Calculated properties

We ran DFT-LDA on In2 N1 Sb1 [P3m1, trigonal] (remark: without LO-TO splitting) and found that its highest-frequency Γ mode without LO–TO splitting is 473 1/cm.

We ran GGA-PBEsol on cubic niobium mononitride and found that its density of states within about 0.2 eV of the Fermi energy is 0.439 states/eV per atom and its average electron speed at the Fermi level is 8.746 10⁵ m/s.

When Ga2NP [P3m1] is calculated with GGA-PBEsol, the volume is 15.5 Å³ per atom.

We ran RPBE on Ge1 N8 Si2 Sn3 [Pm, monoclinic] and found that its electron effective mass m* is 0.26 mₑ.

When M'-yttrium tantalate (at 5 GPa) is calculated with GGA-PBE, the harmonic average of the effective mass of holes over crystal directions is 1.899 mₑ.

When orthorhombic PtSi [Pnma] is calculated with GGA-PBEsol, the unit-cell edge length a is 5.585 Å, the lattice constant b is 3.608 Å, the c lattice constant is 5.913 Å, the mass per unit volume is 12.44 g/cm3 and the avg. NN distance r$_{NN}$ is 2.422 Å. Experimentally, PtSi (Pnma) has a = 5.595, b = 3.603, c = 5.932 Å (diffraction, on the paper's own axes) and a density of 12.394 g/cm³ (MnP type, X-ray density).

We ran GGA-PBE on a free-standing 2D crystal of Nb2 Se3 Te1 (+2% biaxial strain in its plane) and found that its avg. NN distance r$_{NN}$ is 2.652 Å, its out-of-plane distance between the outermost atoms is 3.539 Å, its shortest center-to-vertex distance in the Se coordination polyhedron is 2.607 Å and its largest Se–ligand distance in the first coordination shell is 2.650 Å.

We ran GGA-PBEsol on Ba2FeSnO6 [P4/mmm] (-1.5% uniaxial strain along [001]) (remark: doubtful) and found that its density of states within about 0.2 eV of the Fermi energy is 0.100 states/eV per atom and its near-E$_F$ spin polarization is 3.68 %.

When F6 Pb1 Sn1 Tl2 [P4/mmm, tetragonal] is calculated with GGA-PBEsol (remark: doubtful), the electron effective mass m* is 0.49 mₑ.

When Co7 Fe1 [Cmm2, orthorhombic] is calculated with GGA-PBE, the volume is 10.9 Å³ per atom.

We ran PBE0@PBE on Cd1 Mg1 O3 Zn1 [Imm2, orthorhombic] (+1.5% uniaxial strain along [100]) and found that its computed minimum direct band gap is 2.962 eV.

When Bi2 Sn3 [Pn-3m, cubic] is calculated with GGA-PBE, the volume is 39.2 Å³ per atom.